Computed values

formula, symmetry, system, theory, result, experimental value
Ba2(O2)F2, C2/m, "gap: HSE06, wavelength: 589, thickness: 500", "an independent-particle absorption spectrum (r²SCAN, shifted to HSE06's gap)", theoretical height of the onset of absorption above the band gap 0.72 eV; spread of the onset of absorption between polarisations 0.16 eV; absorption coefficient at 589 nm 0.00 per μm; limiting solar efficiency of a film 500 nm thick 0.0 %; refractive index at 589 nm 1.67; birefringence at 589 nm 0.081, -
elpasolite BiNaCs2F6, "Fm-3m, No. 225", -, r2SCAN, volume 19 Å³/atom, volume = 19.40 Å³/atom (diffraction)